Formula  Space group  System  Theory  Remark  Result  measured
CrMnS4  Cmmm  -  PBE  not the ground state  magnetic moment 0.8 μB/atom  -
ordered Hf0.5Zr0.5S2  -  two-dimensional structure  optB86b-vdW  -  conduction band minimum below the vacuum level 5.4 eV  -
CrVS4  P2/m  -3% biaxial strain in the (001) plane  PBE+D3(BJ)  -  magnetic moment 0.0 μB/atom  -
RuWMo2  Fm-3m  -  PBE  -  ρ 12.76 g/cm^3; ⟨dNN⟩ 2.721 Å; cell parameter a 6.285 Å; average nearest-neighbor distance at the 8-coordinate Ru site 2.721 Å  -
MgGeSSe  R3m  -  PBE  -  frequency of the lowest Γ-point optical mode (negative values denote imaginary frequencies) 65.32 cm-1  -
ZrSn3O6  P4/mmm  -  r²SCAN  doubtful: it includes the strain energy of another functional's geometry  ΔHf -2.0 eV/atom  -
NbW3S8  Cm  -3% uniaxial strain along [010], other dimensions held  LDA  -  mean density of states in a window of roughly ±0.4 eV centred on EF 0.316 states/eV per atom  -
Ti3Cu2Al2  I4mm  -1.5% biaxial strain in the (001) plane  PBEsol  -  mean atomic volume 14 Å³ per atom  -
Mo3Fe3In2  R-3m  -  PBEsol  -  mean density of states in a window of roughly ±0.2 eV centred on EF 1.010 states/eV per atom; spin polarization around the Fermi energy 0.37 %; maximum local spin moment 2.091 μ_B  -
Na2AgBi3S6  C2/m  -1% biaxial strain in the (001) plane  PBE  -  direction-averaged hole mass mh (harmonic mean) 0.516 m_0; strain energy 1.358 meV/atom; mean biaxial stress (tension positive) -0.932 GPa  -
rutile TiO2  P42/mnm  +2% uniaxial strain along [100]  PET-OMat-S (machine-learned potential)  -  mean atomic volume 11 Å³ per atom  unstrained TiO2 (P42/mnm): volume 10.40 Å³/atom (diffraction)
In6TeSSe4  -  two-dimensional structure  r²SCAN  doubtful  ionisation energy 6.1 eV  -
Ag2InSn  P-6m2  -  PBE  without LO-TO splitting  top zone-centre optical mode 135 cm-1  -
CdHgZnSe3  Imm2  -  PET-OMAD-S (machine-learned potential)  -  mean atomic volume 26 Å³ per atom  -
Ge2InSbTe5  P-3m1  P-3m1 order with 0% unlike pairs  LDA  -  ΔHf -0.1 eV/atom  -
Ni3Tl2Ga  P63/mmc  -  PBE  -  cell parameter a 5.294 Å; c-axis lattice parameter 7.761 Å  -